Simulation summary

Ba2AlTaO6 (space group Fm-3m) | DFT (LDA) (remark: doubtful: it includes the strain energy of another functional's geometry) | formation energy per atom -3.6 eV/atom
LiZrRhSi (space group F4̄3m) | PET-MAD-S 1.6 (machine-learned potential) | volume per atom 15 Å³ per atom
CsRbSr₂Bi₂ (space group P4mm) | vdW-DF3-opt1 | formation energy per atom -0.8 eV/atom
Pd₄Se (space group P4̄2₁c), uniaxial [001] strain of +1.2% | LAK | calculated E_gap 0.0 eV [experiment: unstrained Pd4Se (P-421c): band gap 0 eV (a metal, no gap)]
BiGaSb₂S₆ (space group R3m) | rVV10 | hole conductivity effective mass (directional harmonic mean) 0.635 m₀
AlGaAsSb (space group Cc) | r²SCAN-L | calculated lowest direct bandgap 1.173 eV
Ba₂CaWO₆ (space group C2/m), uniaxial [001] strain of +2% | PET-OMat-S (machine-learned potential) | volume per atom 16 Å³ per atom [experiment: unstrained Ba2CaWO6 (I4/m): volume 14.76 Å³/atom (diffraction)]
Rb₂SO₂F₄ (space group I4/mmm) | r²SCAN+D3(BJ) | static ε_r 5